Within GGA-PBEsol, trigonal Pt₂Ni₃Pb₄ (P3m1) is found to have an average volume per atom of 19 Å3/atom. Ba2TaSnO6 (P4/mmm) was studied in SevenNet-l3i5 (machine-learned potential), where its stiffness matrix element C44 equals 69.18 GPa, its Poisson's ratio νH in the Hill approximation equals 0.197, its aggregate compressional wave velocity VP equals 5.225 km s⁻¹, its polycrystalline shear wave velocity equals 3.209 km s⁻¹ and its elastic-constant Debye temperature TD equals 430.0 K. Within r²SCAN, rhombohedral CoAg₆ (R3̄m) is found to have a net magnetic moment μ of 0.3 μB per atom. Nb7W6O30 (P3) was studied in BLYP, where its electronic DOS in a window of about ±0.4 eV centered on the Fermi energy equals 0.503 states/eV per atom. Within PET-MAD-S 1.6+D3(BJ) (machine-learned potential), tetragonal BaYSe₂F (P4/mmm) is found to have a compression modulus of 59 GPa. FeSbTe (P21/c) was studied in GGA-PBEsol (remark: doubtful), where its conduction-band effective mass equals 1.77 m0. corundum-type diindium trisulfide (+1.8% shear, axes [112̄0] and [11̄00]) was studied in GLLB-SC, where its hole conductivity effective mass (directional harmonic mean) equals 0.741 m0. orthorhombic CsAlSe₂ (Immm) (at a pressure of 8 GPa) was studied in r²SCAN, where its calculated electronic band gap equals 2.7 eV. NiAgCuAl (Pmmm) (+2% biaxial strain in the (001) plane) was studied in GGA-PBEsol, where its electronic DOS in a window of about ±0.2 eV centered on the Fermi energy equals 0.430 states/eV per atom, its average band velocity magnitude at EF equals 5.830 10⁵ m/s and its mean in-plane normal stress in the tension-positive convention equals 3.599 GPa. Within GGA-PBEsol, tetragonal BaCuAs (I4₁md) (remark: doubtful: the gap is so narrow that the bands may be crossed or inverted) is found to have a calculated Eg (direct) of 0.158 eV. cubic Ag₂HfSO₆ (Fm3̄m) (at a pressure of 7.5 GPa) was studied in r2SCANh, where its average volume per atom equals 10 Å3/atom. Within r²SCAN, rhombohedral In₆Al₂N₃As₅ (R3m) is found to have an electronic DOS in a window of about ±0.4 eV centered on the Fermi energy of 0.086 states/eV per atom. triclinic C₁₈H₁₂N₄ (P1̄) was studied in HISS, where its calculated Eg (direct) equals 2.601 eV. hexagonal MgWN₂ (P6₃/mmc) (-1% biaxial strain parallel to (0001)) was studied in MACE-MPA-0 (machine-learned potential), where its strain energy equals 3.152 meV per atom and its mean in-plane normal stress in the tension-positive convention equals -5.209 GPa. Within r²SCAN, hexagonal MgLu₂B₆ (P6₃/mmc) is found to have an average volume per atom of 11 Å3/atom. tetragonal Y₅BSe₄ (I4/m) was studied in GGA-PBEsol, where its stiffness matrix element C33 equals 219.9 GPa, its stiffness matrix element C44 equals 38.18 GPa, its Poisson's ratio νH in the Hill approximation equals 0.238, its aggregate compressional wave velocity VP equals 5.169 km s⁻¹, its polycrystalline shear wave velocity equals 3.033 km s⁻¹ and its elastic-constant Debye temperature TD equals 355.4 K. trigonal CoNi₃Ge₂ (P3m1) was studied in PBEsol+DMFT, where its calculated electronic band gap equals 0.0 eV. Within HSE12s, orthorhombic PtPdNiGa (Pmmm) is found to have a calculated electronic band gap of 0.0 eV. Within GGA-PBEsol, Co2PtNi (Pmmm) is found to have a net magnetic moment μ of 1.1 μB per atom. CrAsSe (Pca21) (spins parallel) was studied in M06-SX, where its net magnetic moment μ equals 1.0 μB per atom. Experimentally, unstrained BaZrO3 (perovskite, Pm-3m) has a band gap of 5.0 eV (powder, optical spectroscopy). tetragonal barium zirconium oxide (BaZrO₃) (I4/mcm) (+6.75% shear, axes [110] and [001]) was studied in r²SCAN, where its calculated electronic band gap equals 3.4 eV. Within GGA-PBEsol, orthorhombic Gd₃Cd₇ (Cmmm) is found to have a lowest Γ-point phonon frequency excluding acoustic modes (imaginary reported as negative) of 44.90 cm-1. tetragonal Pd₂AuIn (P4/mmm) was studied in HSE, where its lowest Γ-point phonon frequency excluding acoustic modes (imaginary reported as negative) equals 97.46 cm-1. orthorhombic MnFe₁₄Si (Cmmm) (under uniaxial strain of +2.25% in the [100] direction) was studied in GGA-PBEsol, where its distance from silicon to the furthest atom in its first coordination sphere equals 2.417 angstrom and its average strain perpendicular to the loading direction equals -0.830 %.